r2SCAN+D3(BJ)-ATM gives MgY2F8 (C2/m, no. 12) a calculated bandgap energy of 8.21 eV. DFT-HSE06 gives MgHgZn2O4 (Pmm2, no. 25) a calculated bandgap energy of 1.49 eV. DFT (LDA) gives MgGaBi (F-43m, no. 216) a calculated bandgap energy of 0.22 eV. DFT-HSE06 gives KNa2Au3SbP (R3m, no. 160) (under biaxial strain of +1.6% in the (0001) plane) a calculated bandgap energy of 0.94 eV. r2SCANh predicts that Mg2Hg2TeSe3 (Cm) has a calculated bandgap energy of 1.22 eV. r2SCAN+D3(BJ) gives AlSeCl7 (P1, no. 1) (8 GPa) a calculated bandgap energy of 3.14 eV. DD-r2SCANH predicts that CsKCa2Sb2 (P4mm, no. 99) has a calculated bandgap energy of 2.60 eV. DFT-HSE06 gives BaCdTe2 (I-4m2, no. 119) (at the lattice parameters of BaCuTe2) a calculated bandgap energy of 0.00 eV. vdW-DF3-opt1 gives B1 ZrN (under uniaxial strain of +3% in the [111] direction) a calculated bandgap energy of 0.00 eV. Experiment gives unstrained ZrN (Fm-3m) a band gap of 0 eV (a metal, no gap). GW (G0W0 from r2SCAN) gives Rh2O3(II)-type Ga2O3 (under uniaxial strain of +2% in the [001] direction) a calculated bandgap energy of 4.51 eV. In experiments on unstrained Ga2O3 (beta, monoclinic, C2/m), the band gap is 4.6 eV (powder, 300 K, diffuse reflectance). B3PW91 gives Cs2AgInCl6 double perovskite (Fm-3m) a calculated bandgap energy of 2.69 eV. DFT-HSE06 gives CaCuPtSi2 (I-4m2, no. 119) (under biaxial strain of -1.2% in the (001) plane) a calculated bandgap energy of 0.00 eV.